Computed values

We ran mTASK on Ba$_2$SrZnS$_4$ (Cmmm, #65) (remark: doubtful) and found that its reciprocal of the direction-averaged inverse hole effective mass is 0.652 m_e. We ran DFT-HSE06 on L12 PtCu$_3$ (-1.2% biaxial strain in the (001) plane) and found that its near-Fermi-level density of states (DOS, window half-width ≈ 0.2 eV) is 0.278 states/eV per atom, its E$_{strain}$ is 1.936 meV atom⁻¹ and its mean biaxial stress (tension positive) is -1.938 GPa. When Lu$_2$S$_2$BrI (Pmm2, #25) is calculated with HSE06+D3(BJ), the lowest optical-branch frequency at the BZ center (negative for an imaginary mode) is 43.73 1/cm. When In$_4$AlAs$_5$ (R3m, #160) is calculated with HISS, the calculated bandgap is 1.2 eV. We ran PBEsol+D3(BJ) on MgZn$_3$Se$_2$Te$_2$ (Cm, #8) and found that its formation enthalpy is -0.6 eV atom⁻¹. We ran DFT (LDA) on Zn2LaCu (F-43m) and found that its mean atomic volume is 18 A^3/atom. When W4Se5STe2 (P1) is calculated with r²SCAN+D3(BJ)+SOC (remark: doubtful: it includes the strain energy of another functional's geometry), the formation enthalpy is -0.5 eV atom⁻¹. When CaZr$_2$SeO$_8$ (Cmmm, #65) is calculated with MACE-MPA-0 (machine-learned potential), the mean atomic volume is 13 A^3/atom. When Cu$_3$Al (I4/mmm, #139) (on the lattice of Co3Al) is calculated with MACE-MPA-0 (machine-learned potential), the lowest optical-branch frequency at the BZ center (negative for an imaginary mode) is 184.7 1/cm. We ran DFT-r2SCAN on Ga$_3$NAs$_2$ (P3m1, #156) and found that its near-Fermi-level density of states (DOS, window half-width ≈ 0.2 eV) is 0.081 states/eV per atom. When Co2HfSi2 (I4/mmm) (-0.75% biaxial strain in the (100) plane) is calculated with optB88-vdW, the mean atomic volume is 13 A^3/atom. When Ba$_2$CaSbBr$_2$Cl (P4/mmm, #123) is calculated with r²SCAN+SOC, the reciprocal of the direction-averaged inverse hole effective mass is 0.302 m_e. We ran HSE06+D3 on TiClI$_3$ (P6$_3$mc, #186) (at 6 GPa) (remark: without LO-TO splitting) and found that its highest phonon wavenumber at q = 0 (without LO–TO splitting) is 481 1/cm. We ran BLYP+D3(BJ) on c-BN (+0.5% biaxial strain in the (111) plane) and found that its mean atomic volume is 6 A^3/atom. When unstrained BN (F-43m) is measured, the volume is 5.91 Å³/atom (diffraction). When LaZn$_3$Si (Fmm2, #42) is calculated with r²SCAN+SOC, the calculated bandgap is 0.0 eV. We ran PET-OMAD-S (machine-learned potential) on WAlO4 (Cmmm) (remark: without LO-TO splitting) and found that its highest phonon wavenumber at q = 0 (without LO–TO splitting) is 867 1/cm.